| Crystal | Space group | Case | Functional | Remark | Result | expt. |
|---|---|---|---|---|---|---|
| ilmenite-type ZnGeO$_{3}$ | #148 | Ta$_{\mathrm{Zn}}$ center, on 1 of 8 sublattice sites | DFT-r2SCAN | - | lattice constant a 5.063 angstrom; cell parameter along the c axis 13.97 angstrom; average distance from the dopant site to its 3 nearest neighbors 1.965 angstrom; ΔV/V (per-atom volumes) 4.777 % | - |
| Sc$_{6}$WSb$_{2}$ (10$\bar{1}$0) surface | #189 | t$_{film}$ = 19.6 Å | mBEEF | - | electron work function 3.16 eV | - |
| Ca6ZrSe8 | Fm-3m | neutral Zr-on-Ca antisite, 30-atom cell | DFT-PBEsol | doubtful | M$_{tot}$ per cell 0.163 μB; largest single-site spin moment (m$_{max}$) 0.063 μB | - |
| Hf$_{6}$ZrTi$_{2}$ | #191 | - | MACE-MPA-0 (machine-learned potential) | - | min. optical phonon freq. at Γ (imag. as negative) 58.48 1/cm | - |
| moganite (SiO$_{2}$) | - | Br$_{\mathrm{O}}$ center (site 1 of 3), on 1 of 24 sublattice sites | r²SCAN+D3(BJ) | - | theoretical largest energy gap near the Fermi level 3.087 eV; theoretical energy separation between the highest filled and lowest empty states 2.097 eV | undoped SiO2 (quartz, P3121): band gap 9.0 eV (approximate) |
| YNb$_{3}$Fe$_{8}$ | #156 | N$_{\mathrm{i}}^{0}$ center, 36-atom supercell | DFT-r2SCAN | - | N(E) within ~0.4 eV of E$_{F}$ 0.769 states/eV per atom; degree of spin polarisation around E$_{F}$ 13.34 %; M$_{tot}$ per cell 49.2 μB; largest single-site spin moment (m$_{max}$) 2.697 μB | - |
| MgInF5 | C2/c | Pb substituting for In, 1 in 4 | DD-r²SCANH | doubtful | theoretical largest energy gap near the Fermi level 4.303 eV | - |
| Bi$_{2}$O$_{3}$ | #60 | - | DFT-HSE06 | - | volume 18.5 A^3/atom | Bi2O3 (P-421c): volume 16.91 Å³/atom (diffraction) |